Simulation summary

Compound & Space group & Case & Theory & Remark & Result & measured \\
\hline
CaNi$_{6}$Ge$_{4}$ & No. 187 & - & DFT-r2SCAN & - & net magnetization 0.00 μ_B/atom & - \\
NiZr(BO$_{3}$)$_{2}$(01$\bar{1}$2) & No. 148 & against: GaAs & band alignment (HSE06, as a correction to r²SCAN+U) & about 1.9 eV more on a face of like energy & HSE06 CBO vs. GaAs 0.34 eV & - \\
ordered Mg$_{0.75}$Cd$_{0.25}$S & No. 215 & - & a fit to the RPA's screening (on r²SCAN's bands) & - & inverse screening length 1.21 Å⁻¹ & - \\
ScCuGa$_{5}$ & No. 123 & - & DFT-r2SCAN & - & net magnetization 0.00 μ_B/atom & - \\
Zr$_{3}$Cu$_{3}$O(111) & No. 227 & - & DFT-r2SCAN & - & r2SCAN energy change on adsorption of H$_{2}$ without dissociation -0.49 eV & - \\
zinc-blende MgSe & F-43m & - & NEVPT2 & - & ligand-field excitation energy to the ⁴T_1(F) state of cobalt(II) 0.722 eV; Co²⁺ ⁴T_1(P) band position 2.30 eV & - \\
MnMoN$_{2}$ & No. 57 & - & DFT-r2SCAN & - & compression modulus 252 GPa & - \\
ZrAu3 & Pmmn & (100) surface & DFT-r2SCAN & - & surface energy per unit area 1.37 J/m2 & - \\
BaCuScS$_{3}$ & No. 63 & gap: HSE06, wavelength: 589, thickness: 500 & r²SCAN with independent particles and HSE06's gap, at long wavelengths & - & static refractive index in the independent-particle approximation 2.54; Δn(ω→0) in the IPA 0.136 & - \\
BaHgSe2 & Pmc21 & - & r²SCAN+rVV10 & - & volume per atom 31.0 Å^3/atom & volume = 30.76 Å³/atom (153 K, diffraction) \\
AuI & No. 138 & - & r²SCAN+rVV10 & - & volume per atom 31.9 Å^3/atom & volume = 32.48 Å³/atom (diffraction) \\
lambda-MoFe$_{2}$ & - & - & DFT-r2SCAN & - & minimum swap energy ΔE$_{swap}$ over pairs of unlike atoms 0.86 eV & - \\
CdSnO3 & Pnma & - & DFT-HSE06 & - & calculated smallest direct gap 2.56 eV; calculated energy gap including spin-orbit interaction 2.56 eV & optical gap = 3.0 eV (at an unstated temperature) \\
Ta$_{4}$BTe$_{8}$ & No. 55 & P interstitial ($\mathrm{P_{i}}$) & r²SCAN+rVV10 & - & binding energy of an extra phosphorus atom to the host lattice -0.62 eV; relaxation volume Ω$_{rel}$ of an interstitial phosphorus atom 60.0 Å3; net cell magnetic moment change ΔM for one added P atom 0.00 Bohr magnetons & - \\
Co$_{3}$Ni(0001) & No. 194 & - & DFT-r2SCAN & - & ΔE_O* (r2SCAN) -0.296 eV & - \\
Y$_{2}$AsS & No. 166 & - & DFT-r2SCAN & - & net magnetization 0.00 μ_B/atom & - \\
BiCuP$_{2}$Te$_{6}$(0001) & No. 148 & - & the study of adsorption in HSE06 (starting from r²SCAN+rVV10's structures) & at this coverage & E$_{ad}$ of H using HSE06 0.72 eV & - \\
Ga2Te3 & Cc & (010) surface & the study of adsorption in HSE06+D4 (starting from r²SCAN+rVV10's structures) & - & energy change on sulfur adsorption using the HSE06 hybrid functional with Grimme's D4 dispersion 0.14 eV & - \\
Ag$_{7}$Cd$_{4}$InGe$_{4}$S$_{16}$ & No. 1 & - & DFT-r2SCAN & - & modulus of rigidity (G) 13 GPa; E-modulus 36 GPa & - \\
Cu$_{2}$HgSiTe$_{3}$Se & No. 8 & - & DFT-HSE06 & - & calculated bandgap energy 0.70 eV & - \\
Y$_{6}$C$_{2}$N & No. 12 & - & r²SCAN+rVV10 & - & maximum on-site magnetic moment 0.04 Bohr magnetons; μ$_{0M}$ 0.06 T; magnitude of the spin polarization at the Fermi level 5 % & - \\
Bi2TeS5 & Pbam & - & r²SCAN+rVV10 & - & net magnetization 0.00 μ_B/atom & - \\
CaRhTeO$_{6}$ & No. 149 & - & r²SCAN+rVV10 & - & ρ$_{calc}$ 5.29 g/cc; energy relative to the most stable decomposition products 21 meV per atom; E$_{coh}$ per atom 4.73 eV atom⁻¹ & - \\
HgWO$_{4}$ & No. 15 & - & r²SCAN+rVV10 & - & volume per atom 13.4 Å^3/atom & volume = 13.47 Å³/atom (295 K, diffraction) \\
Ta4Ni3 & P6/mmm & - & r²SCAN+rVV10 & - & modulus of rigidity (G) 133 GPa; E-modulus 336 GPa & - \\
211 MAX phase Zr$_{2}$AlC & - & Ta at infinite dilution & DFT-r2SCAN & - & solution energy of Ta at the solubility limit 0.01 eV; Ta solute misfit volume ΔV -6.2 Å3 & - \\
CuCd$_{2}$InSe$_{4}$(010) & No. 8 & - & RPBE & - & surface energy per unit area 0.16 J/m2 & - \\
ThMnAl & No. 74 & - & DFT-r2SCAN & - & maximum on-site magnetic moment 3.75 Bohr magnetons; μ$_{0M}$ 0.00 T; magnitude of the spin polarization at the Fermi level 0.00 %; energy of the lowest non-ferromagnetic order relative to the ferromagnetic state -72 meV per magnetic atom & - \\
Bi$_{23}$AlGe$_{2}$O$_{40}$ & No. 1 & - & r²SCANh & - & calculated smallest direct gap 3.71 eV; calculated energy gap including spin-orbit interaction 3.40 eV; ρ$_{calc}$ 8.83 g/cc; energy relative to the most stable decomposition products 19 meV per atom & - \\
HfSi$_{2}$O$_{6}$(21$\bar{1}$) & No. 15 & - & DFT-r2SCAN & perhaps lowered by a distortion & surface energy per unit area 1.49 J/m2 & - \\
ScNbGe & No. 129 & - & DFT-PBEsol & - & net magnetization 0.00 μ_B/atom & - \\
Mn2FeTaO6 & R3 & - & r²SCAN+U & - & maximum on-site magnetic moment 4.15 Bohr magnetons; μ$_{0M}$ 0.51 T; energy of the lowest non-ferromagnetic order relative to the ferromagnetic state -114 meV per magnetic atom & - \\